{"compound": "CdO3Sn", "space_group": "#155", "system": "+1.6% biaxial strain in the (11-20) plane", "method": "DFT-PBEsol", "ε⊥ (normal to the (11-20) plane) [%]": -1.676}
{"compound": "MgSe4SnZn", "space_group": "#82", "system": "+1.5% shear strain between [001] and [100]", "method": "DFT-PBEsol", "average nearest-neighbor distance [Å]": 2.483, "min. Sn–1NN distance [Å]": 2.553, "maximum distance from Sn to its first-shell neighbors [Å]": 2.558}
{"compound": "ordered In0.75Ga0.25N", "space_group": "#6", "system": "+0.75% biaxial strain in the (001) plane", "method": "DFT (LDA)", "mean atomic volume [Å³/atom]": 14.0}
{"compound": "I2Sr", "space_group": "#62", "method": "DFT-PBE", "mean atomic volume [Å³/atom]": 45.0, "experiment": "volume = 42.38 Å³/atom (diffraction)"}